formula, space group, measured, method, magnetization M [μ_B/atom]
LaNi, Fm-3m, -, r²SCAN, 0.00
monoclinic BaBi3O5Cl, "Cm, No. 8", -, r²SCAN+rVV10, 0.00
orthorhombic Cs2PtAs2, "Cmcm, No. 63", -, r²SCAN, 0.00
tetragonal LaMn2Si2, "I4/mmm, No. 139", "net moment 0.688 μB/atom (give or take 0.08, the ferromagnetic component of a canted order, at 3 K, by neutron diffraction, on a powder)", PBE, 0.00